Simulation summary

Ag4InGaAl2S8 [Amm2] | M06-HF | R at 589 nm 9.596 % | index of refraction at 589 nm 1.898 | extinction coefficient k at 589 nm 0.000 | index of refraction at 193 nm 2.129 | extinction coefficient k at 193 nm 0.000
Ni2Co7 [Immm], -1% biaxial strain in the (100) plane | r2SCAN | average volume per atom 10.6 Å³ per atom
RuNa3F7 [Cm, #8], in the Ag3RuF7 lattice | HSE06 | magnetic moment per atom 0.18 Bohr magnetons per atom
MoTa3Se8 [Imm2, #44] | r2SCAN+D3(BJ) | density of states N(E) averaged over approximately E_F ± 0.4 eV 0.557 states/eV per atom
HfSe2 [P63/mmc, #194] | MS2 (remark: doubtful: it includes the strain energy of another functional's geometry) | relative total energy (Pnma phase taken as zero) -29.80 meV per atom
Ga2InNAsP [Pm, #6], ordered Pm structure with 67% unlike-atom pairs | rMS-RPBEl | computed E_gap 0.00 eV
Ni3Ga [I4/mmm] | r2SCAN+rVV10+SOC (remark: doubtful: the average over energy may be far from the value at the Fermi level itself, and can even change the other way) | density of states N(E) averaged over approximately E_F ± 0.2 eV 1.305 states/eV per atom
Cu5NiCo4 [Cm, #8] | PET-OMat-S (machine-learned potential) | formation energy 0.13 eV atom⁻¹
SrBi2O6 [P-31m] | r2SCAN | length of lattice vector a 5.586 angstrom | cell parameter along the c axis 5.367 angstrom | D_calc 6.888 g/cc | average nearest-neighbor distance ⟨d_NN⟩ 2.168 angstrom; vs experiment: a = 5.541, c = 5.34 Å (diffraction)
Zr4Ir4FeCoNi2Al4 [I-42m], +4.5% biaxial strain in the (001) plane | r2SCAN | magnetic moment per atom 0.08 Bohr magnetons per atom
Sn5MgO6 [P4mm, #99] | r2SCAN+D3(BJ) | m_h* (harmonic average over directions) 1.346 m_e
Fe3SnTe2 [P63/mmc] | PBEsol+DMFT | max. long-lived d moment (PM state) 2.324 μB | maximum instantaneous local moment of a d shell 2.614 μB
Ga2Pt4ZrMg [Amm2, #38] | MACE-MPA-0 (machine-learned potential) | average volume per atom 16.9 Å³ per atom
MoTiW2S8 [Pmm2, #25] | rev-vdW-DF2 | density of states N(E) averaged over approximately E_F ± 0.4 eV 0.300 states/eV per atom
GaZnTiMg [Pmmm, #47] | rMS-RPBEl | formation energy -0.27 eV atom⁻¹
MgCaRb2As2 [P-4m2, #115] | PBEsol | softest optical mode frequency at q = 0 (negative if unstable) 62.86 cm^-1